First-principles data

CoNiCu8 [P2/m, No. 10]; r²SCAN; cell volume per atom: 11.3 Å^3/atom
Pt3O8 [R-3]; PBEsol (remark: without LO-TO splitting); top zone-centre optical mode: 680 cm^-1
ordered Sc0.25In0.25Al0.5N [C2/m, No. 12]; B3PW91; computed direct band gap: 3.644 eV
MgNi2Ga [P4/mmm]; vdW-DF-cx; E_form: -0.28 eV/atom
W4CuGa [I422]; MACE-MPA-0 (machine-learned potential); E_form: 0.22 eV/atom
C15 NbCo2 [Fd-3m], +3% biaxial strain in the (001) plane, other dimensions held; HSE06 (remark: without LO-TO splitting); top zone-centre optical mode: 351 cm^-1
Ti2Au [I4/mmm]; MS-B86bl; computed Eg: 0.00 eV
BaRhSbO6 [P312, No. 149]; PBEsol; lowest ω_opt(Γ) (< 0 if imaginary): 88.75 cm^-1
Pd5Au [P4/mmm, No. 123]; PBEsol (remark: without LO-TO splitting); top zone-centre optical mode: 222 cm^-1
HfNb2Te6 [P-31m, No. 162]; HISS; density of states N(E) averaged over approximately EF ± 0.4 eV: 0.460 states/eV per atom
TaCuSi2 [P4/nmm, No. 129]; PBEsol; bulk modulus K: 184 GPa
Zr4N3O [Cmmm]; LDA; cell volume per atom: 11.6 Å^3/atom
Ni2Ge [P63/mmc, No. 194], +1% (11-20) biaxial strain, out-of-plane dimension fixed; PBEsol (remark: without LO-TO splitting); top zone-centre optical mode: 291 cm^-1
LuSi2TaO8 [I-4m2, No. 119]; HSE06; computed direct band gap: 5.400 eV; directional harmonic mean hole mass ⟨1/mh*⟩⁻¹: 2.630 mₑ
Ti2NbIr9 [P-3m1]; MS1 (remark: doubtful: it includes the strain energy of another functional's geometry); TiIr3–NbIr3 mixing energy (Pm-3m endmembers as reference): -9.531 meV/atom
HfGeO4 [I-4m2, No. 119]; r²SCAN; cell volume per atom: 12.2 Å^3/atom [measured: HfGeO4 (I41/a): volume = 10.34 Å³/atom (diffraction)]
hexagonal diamond Si [P63/mmc]; HSE06; computed direct band gap: 1.720 eV [measured: Si (Fd-3m): smallest direct gap = 3.4 eV (298 K, at Γ)]
Cs3TlF4 [R3m], -2% biaxial strain in the (0001) plane; optB88-vdW; E_strained − E_unstrained: 2.263 meV/atom; mean in-plane stress (negative in compression): -0.721 GPa
Sc4CNO2 [I4/mmm, No. 139]; r²SCAN; E_form: -2.49 eV/atom
MgLuAlO4 [Imma, No. 74]; r2SCAN+D3(BJ) (remark: doubtful); directional harmonic mean hole mass ⟨1/mh*⟩⁻¹: 1.902 mₑ
LaLuV2O8 [I-4m2], +1% biaxial strain in the (001) plane; PET-MAD-S 1.6 (machine-learned potential); cell volume per atom: 14.2 Å^3/atom
LaYIr2B2N2 [P4mm, No. 99]; PBEsol; lowest ω_opt(Γ) (< 0 if imaginary): 95.14 cm^-1; e-ph resistivity at 300 K (I ∥ ab): 31.43 μΩ-cm; phonon-limited resistivity along the c axis at 300 K: 35.21 μΩ-cm; electron-phonon interaction constant lambda: 0.383; electronic MFP λe (T = 300 K): 10.27 nm
Mo5Al [Cmmm, No. 65], in the Nb5Al lattice; r²SCAN; density of states N(E) averaged over approximately EF ± 0.2 eV: 0.960 states/eV per atom; direction-averaged Drude plasma frequency: 4.234 eV; product of resistivity and electron mean free path, averaged over directions: 10.34 10⁻¹⁶ Ω m²
PdAl [Pm-3m, No. 221], in the PdCu lattice; r²SCAN; avg. NN distance rNN: 2.584 angstrom; average distance from the Al site to its 8 nearest neighbors: 2.584 angstrom
La3Au [P4/mmm, No. 123]; WC; density of states N(E) averaged over approximately EF ± 0.2 eV: 1.510 states/eV per atom; average band velocity magnitude at EF: 2.877 10⁵ m/s
Sc3Se2S2 [C2/m, No. 12], (001)-plane biaxial strain: +3%; LDA (VWN); computed Eg: 0.00 eV
RbInS2 [I4/mcm, No. 140]; r²SCAN; E_form: -1.14 eV/atom
Zr2N [I41/amd], +4.5% biaxial strain in the (001) plane, other dimensions held; HSEsol; density of states N(E) averaged over approximately EF ± 0.2 eV: 0.354 states/eV per atom; E_strained − E_unstrained: 84.14 meV/atom; mean in-plane stress (negative in compression): 16.65 GPa
Mo2N [Pmmn, No. 59]; SevenNet-0 (machine-learned potential); E_form: -0.36 eV/atom [measured: Mo2N (phase not stated): formation enthalpy = -19.5 kcal/mol (298.15 K, combustion calorimetry)]
ordered PbSi0.5Ge1.5 [P3m1, No. 156]; PBEsol; E_form: 0.29 eV/atom
YTiPt [P4/nmm]; AM05; density of states N(E) averaged over approximately EF ± 0.2 eV: 1.043 states/eV per atom
NaAg3ZrS4 [P-43m]; rev-vdW-DF2; E_form: -0.82 eV/atom